Computed values

Al2GaYN4 in Pmm2, orthorhombic by GGA-PBEsol => minimum optical phonon frequency ω_min at the Γ point (imaginary modes negative) 127.1 1/cm, ⟨ε_∞⟩ 5.972, isotropically averaged refractive index n(λ → ∞) 2.444
HfSr4Ge3O12 in P-1, triclinic by GGA-PBEsol (remark: without LO-TO splitting) => top zone-centre optical mode 837 1/cm
CoSr3O6 in C2/m, monoclinic, lattice fixed to that of Ba3CoO6 by LDA => net spin moment 0.3 μB per atom
GaAlN2 in Pmmn, -3% biaxial strain in the (100) plane by GW (G0W0 from HSE06) => theoretical band-gap energy 4.1 eV
Mg3Cd3S2Se4 in P3m1, trigonal by r2SCAN+rVV10 => direction-averaged hole mass m_h (harmonic mean) 0.504 m_e
AlGa2Ta in I-4m2, tetragonal by SevenNet-l3i5 (machine-learned potential) (remark: without LO-TO splitting) => top zone-centre optical mode 262 1/cm
Cd2OSe in P3m1, trigonal, at 1 GPa by HSE (remark: without LO-TO splitting) => top zone-centre optical mode 421 1/cm
TlNa2Cl3 in Immm, orthorhombic by r2SCAN+SOC => theoretical smallest valence-to-conduction band gap at the same k-point 3.393 eV
La2Rh4NiPdB2 in I4/mmm, -1.5% uniaxial strain along [001] by r²SCAN => unit-cell edge length a 6.058 Å, cell length c 8.274 Å, ρ 9.581 g/cm³, average nearest-neighbor distance 2.262 Å, minimum distance from Ni to its nearest neighbors 1.976 Å, maximum first-shell Ni–neighbour separation r_max 1.976 Å
WCaF6 in Fm-3m, cubic by r²SCAN (remark: doubtful: the average over energy may be far from the value at the Fermi level itself, and can even change the other way) => DOS within ~0.2 eV of E_F 1.869 states/eV per atom
B2NP in P-4m2, tetragonal, at 8 GPa by HSE => theoretical band-gap energy 1.2 eV
chalcopyrite CGSe in I-42d, tetragonal, at 2 GPa by HSE => theoretical band-gap energy 1.5 eV [measured: CuGaSe2 (chalcopyrite, I-42d) at ambient pressure: band gap = 1.68 eV (300 K)]
tantalum monoarsenide in I41md, tetragonal, uniaxial strain ∥ [001]: +1.5% by r²SCAN (remark: without LO-TO splitting) => top zone-centre optical mode 254 1/cm [measured: unstrained TaAs (non-centrosymmetric body-centred tetragonal, I41md): highest zone-centre phonon = 260.9 cm⁻¹ (single crystal, 300 K, polarized Raman scattering)]
AgW3 in Immm, orthorhombic by PET-OMat-S (machine-learned potential) => mean atomic volume 16 Å^3/atom
SnInI2Br in Cm, monoclinic by GGA-PBEsol (remark: without LO-TO splitting) => top zone-centre optical mode 151 1/cm
W3MoO12 in Pm, monoclinic by SCAN0 => theoretical band-gap energy 3.5 eV